Computed values

Crystal & Symmetry & Case & Theory & Result & experiment \\
\hline
Cd₅Cu & P3̄m1 & fixed Ag₅Cu cell & DFT (PBEsol) & density of states within about 0.2 eV of the Fermi energy 0.261 states/eV per atom; direction-averaged Drude plasma frequency 8.117 eV; ωp (basal plane) 8.310 eV; free-carrier plasma energy in the c direction 7.718 eV; product of resistivity and electron mean free path, averaged over directions 9.507 10⁻¹⁶ Ω m²; (ρλ)_ab 8.700 10⁻¹⁶ Ω m² & - \\
AgGaSiSe₄ & I4̄ & - & r²SCAN+D3(BJ) & volume 24 A^3/atom & - \\
L11 PtPd & R3̄m & - & PBEsol+SOC & density of states within about 0.2 eV of the Fermi energy 1.764 states/eV per atom & - \\
TaVSe5 & P-1 & - & TASK & density of states within about 0.4 eV of the Fermi energy 0.477 states/eV per atom & - \\
TiSi₃C₄ & Amm2 & under biaxial strain of +2% in the (001) plane & PET-OMat-S (machine-learned potential) & orientation-averaged phonon thermal conductivity at room temperature 93.27 W m-1 K-1; directionally averaged lattice thermal conductivity at room temperature without isotope scattering 101.3 W m-1 K-1 & - \\
Ga2AlN2P & P3m1 & +1% biaxial strain in the (11-20) plane & DFT (PBEsol) & density of states within about 0.2 eV of the Fermi energy 0.102 states/eV per atom; direction-averaged Drude plasma frequency 2.250 eV; product of resistivity and electron mean free path, averaged over directions 50.06 10⁻¹⁶ Ω m²; strain energy Es 2.473 meV per atom; direction-averaged in-plane stress σip (positive for tension) 2.852 GPa & - \\
Ag₂CdThTe₄ & P2/m & - & r²SCAN+SOC & electron effective mass m* 0.31 mₑ & - \\
Hf3WAl2 & P-3m1 & - & PBEsol+SOC & density of states within about 0.2 eV of the Fermi energy 0.299 states/eV per atom & - \\
V₆RuPd & Pm3̄ & - & SevenNet-0 (machine-learned potential) & polycrystalline P-wave velocity 5.547 km/s; aggregate shear-wave velocity VS 1.899 km/s; elastic-constant Debye temperature TD 268.3 K & - \\
magnesium telluride & R3̄m & +1% (0001) biaxial strain, out-of-plane dimension fixed & HSE06+D3(BJ) & calculated band gap 2.5 eV & unstrained MgTe (F-43m): band gap = 3.67 eV (2 K) \\
Li2SnGeSe2S2 & Cm & - & SevenNet-l3i5 (machine-learned potential) & elastic-constant Debye temperature TD 198.3 K & - \\
HfSnO4 & Cmmm & at 9 GPa & TM & calculated minimum direct band gap 2.795 eV & - \\